Simulation summary

Q: What does DFT-PBEsol give for SrNiP6 (C2/m, No. 12)?
A: The average volume per atom is 18.9 Å³ per atom.

Q: What does optB88-vdW give for CO2 (P42/mnm, No. 136) (at 4 GPa)?
A: The isotropic shear modulus μ (Hill approximation) is 10.95 GPa, the Young's modulus (Voigt–Reuss–Hill average) is 29.63 GPa, the stiffness matrix element C11 is 37.70 GPa, the stiffness matrix element C12 is 33.63 GPa and the stiffness matrix element C13 is 28.10 GPa.
In experiments on CO2 (solid, Pa-3) at ambient pressure, the Young's modulus is 13.12 GPa (80 K).

Q: What does PBEsol+DMFT give for NiCo4Ge2 (R-3m, No. 166) (-1.5% biaxial strain in the (0001) plane)?
A: The largest long-lived d-shell local moment in the paramagnetic state is 0.301 μB, the largest unscreened (instantaneous) d-shell local moment is 1.416 μB and the effective mass enhancement is 1.649.

Q: What does DFT (r2SCAN) give for Ag2ZnGeSe3Te (Amm2, No. 38)?
A: The ρ is 5.656 g/cm^3, the average distance from each atom to its closest neighbor is 2.481 Å, the lattice constant a is 8.002 Å, the unit-cell parameter b is 8.394 Å and the length of lattice vector c is 12.56 Å.

Q: What does DFT (r2SCAN) give for VMoF6 (R-3, No. 148)?
A: The maximum spin magnetic moment on a single atom is 2.518 μB.

Task: estimate the DFT-PBEsol result for CoNi (R-3m, No. 166) (at 9 GPa).
Answer: density of states within about 0.2 eV of the Fermi energy 1.024 states/eV per atom, mean Fermi speed 3.575 10⁵ m/s, near-EF spin polarization -70.07 % and maximum spin magnetic moment on a single atom 1.587 μB
Measurements on CoNi (alloy, Fm-3m) at ambient pressure find an ordered moment of 1.8 μB (for Co, neutron diffuse scattering).

Q: What does SevenNet-l3i5 (machine-learned potential) give for HfTi2N (Cmmm, No. 65) (remark: without LO-TO splitting)?
A: The highest Γ-point phonon frequency is 480 cm-1.

Task: estimate the DFT (r2SCAN) result for Ga4AlB3As8 (Pmm2, No. 25).
Answer: hole effective mass (harmonic mean over directions) 0.177 m0

Q: What does PBE0 give for Li2PbSnS2Se2 (P-421m)?
A: The theoretical energy gap is 3.28 eV.

Q: What does DFT (r2SCAN) give for BaCuPSe4 (I-4)?
A: The hole effective mass (harmonic mean over directions) is 0.846 m0, the isotropic shear modulus μ (Hill approximation) is 10.26 GPa, the Young's modulus (Voigt–Reuss–Hill average) is 27.54 GPa, the stiffness matrix element C11 is 53.95 GPa and the stiffness matrix element C12 is 23.03 GPa.

Q: What does DFT-PBEsol give for Nb2Ti2BiSb (I4mm, No. 107) (on the lattice of Hf2Ti2BiSb)?
A: The density of states within about 0.2 eV of the Fermi energy is 0.903 states/eV per atom.

Task: estimate the DFT (r2SCAN) result for MnVRh10 (Imm2, No. 44) (remark: not the ground state).
Answer: density of states within about 0.4 eV of the Fermi energy 1.146 states/eV per atom, near-EF spin polarization 7.27 % and maximum spin magnetic moment on a single atom 3.612 μB